| crystal | space group | system | method | remark | result | lab value |
|---|---|---|---|---|---|---|
| HgZn3S2Se2 | Amm2 | - | DFT (PBEsol) | - | lattice constant a 3.978 Å; lattice constant b 7.935 Å; lattice constant c 11.29 Å; density 5.766 g/cm³; mean distance to the nearest neighbour 2.390 Å; mean distance from Zn to its 4 nearest neighbours 2.403 Å | - |
| MgZnO2 | P3m1 | - | DFT-LDA | - | lattice constant a 3.227 Å; lattice constant c 15.26 Å | - |
| orthorhombic titanium tantalum palladium germanide Ti2TaPd3Ge3 | Amm2, #38 | - | DFT (PBEsol) | - | lattice constant a 3.736 Å; lattice constant b 11.27 Å; lattice constant c 6.552 Å; density 9.794 g/cm³; mean distance to the nearest neighbour 2.539 Å; mean distance from Pd to its 4 nearest neighbours 2.488 Å | - |
| trigonal indium gallium aluminum oxide InGaAl2O6 | P-3m1, #164 | - | DFT (PBEsol) | - | lattice constant a 3.163 Å; lattice constant c 11.84 Å | - |
| hexagonal WTiCS | P-6m2, #187 | O replacing S (O_S) (next to 6 W), 1 out of 8 | DFT (PBEsol) | - | lattice constant a 3.153 Å; lattice constant c 11.23 Å; mean distance from the doped site to its 6 nearest neighbours 2.543 Å; change in volume per atom -1.832 % | - |
| C14 Al2Zr | - | Si replacing Al (Si_Al) (site 1 of 2), 1 out of 24 | r2SCAN meta-GGA | - | lattice constant a 5.263 Å; lattice constant c 8.719 Å; mean distance from the doped site to its 6 nearest neighbours 2.644 Å; change in volume per atom -0.687 % | - |
| monoclinic zirconium tantalum carbide Zr2Ta3C5 | C2/m, #12 | Pb replacing Ta (Pb_Ta) (site 1 of 2), dopant: Pb, 16.7% | DFT (PBEsol) | - | lattice constant a 10.71 Å; lattice constant b 3.256 Å; lattice constant c 7.948 Å; mean distance from the doped site to its 6 nearest neighbours 2.398 Å; change in volume per atom 4.088 % | - |
| trigonal tin platinum sulfide SnPtS4 | P3m1, #156 | - | rev-vdW-DF2 | - | lattice constant a 3.621 Å; lattice constant c 11.14 Å | - |
| tetragonal barium strontium titanium oxide BaSr2Ti3O9 | P4/mmm, #123 | - | r2SCAN meta-GGA | - | lattice constant a 3.942 Å; lattice constant c 11.82 Å | - |
| hexagonal GdCl3 | - | - | DFT (PBE) | - | lattice constant a 7.563 Å; lattice constant c 4.056 Å | a = 7.363, c = 4.105 Å (Y(OH)3 type, 298 K) |
| monoclinic ZrSnGe2Si2N8 | Pm, #6 | Sb replacing Ge (Sb_Ge) (site 1 of 2), 1 out of 6 | DFT (PBE) | - | lattice constant a 8.349 Å; lattice constant b 3.182 Å; lattice constant c 8.357 Å; mean distance from the doped site to its 4 nearest neighbours 2.096 Å; change in volume per atom 1.783 % | - |
| rhombohedral SiGe | R-3m, #166 | C replacing Ge (C_Ge), -1% biaxial strain in the (0001) plane (cubic {111}), 1 in 14 substituted | DFT (PBEsol) | - | lattice constant a 3.893 Å; lattice constant c 18.86 Å; mean distance from the doped site to its 4 nearest neighbours 2.017 Å; change in volume per atom -2.314 % | - |
| orthorhombic chromium boride Cr3B4 | Immm, #71 | - | DFT (PBEsol) | - | lattice constant a 2.887 Å; lattice constant b 2.923 Å; lattice constant c 12.94 Å; density 6.059 g/cm³; mean distance to the nearest neighbour 1.914 Å; shortest distance between two atoms 1.720 Å | a = 2.952, b = 2.986, c = 13.02 Å (diffraction, on the paper's own axes), density = 5.76 g/cm³ (orthorhombic) |
| orthorhombic gallium aluminum nitride GaAl2N3 | Cmc21, #36 | - | DFT (PBEsol) | - | lattice constant a 3.137 Å; lattice constant b 16.28 Å; lattice constant c 5.061 Å | - |
| cubic cobalt magnesium chromium oxide CoMgCr4O8 | F-43m, #216 | N replacing O (N_O) (next to 1 Co and 3 Cr), dopant: N, 6.25% | r2SCAN meta-GGA | not the ground state | lattice constant a 8.343 Å; mean distance from the doped site to its 4 nearest neighbours 1.942 Å; change in volume per atom -0.492 % | - |
| hexagonal LaAu2 intermetallic | P6/mmm, #191 | - | r2SCAN meta-GGA | - | lattice constant a 4.759 Å; lattice constant c 3.706 Å; density 12.17 g/cm³; mean distance to the nearest neighbour 2.936 Å; shortest distance between two atoms 2.747 Å | - |
| monoclinic Zn3Be2S2Te3 | Cm, #8 | - | DFT (PBE) | - | lattice constant a 6.974 Å; lattice constant b 4.041 Å; lattice constant c 16.59 Å; density 4.742 g/cm³; mean distance to the nearest neighbour 2.354 Å; mean distance from S to its nearest neighbour 2.077 Å | - |
| monoclinic hafnium zirconium oxide HfZrO4 | P21, #4 | - | DFT (PBEsol) | - | lattice constant a 5.032 Å; lattice constant b 5.052 Å; lattice constant c 5.238 Å; density 8.322 g/cm³; mean distance to the nearest neighbour 2.065 Å; β of the conventional cell 90.06 ° | - |
| PdTe2 | P-3m1 | Mo substituting for Pd, under -1% of biaxial strain in the (0001) plane, 16.7% Mo | DFT (PBEsol) | - | lattice constant a 3.999 Å; lattice constant c 5.282 Å; mean distance from the doped site to its 6 nearest neighbours 2.718 Å; change in volume per atom 2.852 % | - |
| hcp Cu | - | substitutional Zn impurity (Zn_Cu), 4.17% Zn-doped, under -1.2% (0001) epitaxial strain | DFT (PBEsol) | - | lattice constant a 2.501 Å | - |
| orthorhombic WP2 | - | - | DFT (PBE) | - | lattice constant a 3.188 Å; lattice constant b 11.21 Å; lattice constant c 5.003 Å | a = 3.165, c = 4.973 Å (beta, orthorhombic, Cmc21 setting, on the paper's own axes) |
| hexagonal chromium tantalum sulfide CrTaS4 | P-6m2, #187 | - | rev-vdW-DF2 | - | lattice constant a 3.192 Å; lattice constant c 12.05 Å | - |
| Pb5S3Se2 | R-3m | Ag substituting for Pb (next to 6 S), 5% Ag | DFT (PBEsol) | - | lattice constant a 4.193 Å; lattice constant c 51.63 Å; mean distance from the doped site to its 6 nearest neighbours 2.835 Å; change in volume per atom -2.020 % | - |
| cubic Ni7Pt intermetallic | Fm-3m, #225 | - | DFT (PBE) | - | lattice constant a 7.183 Å | - |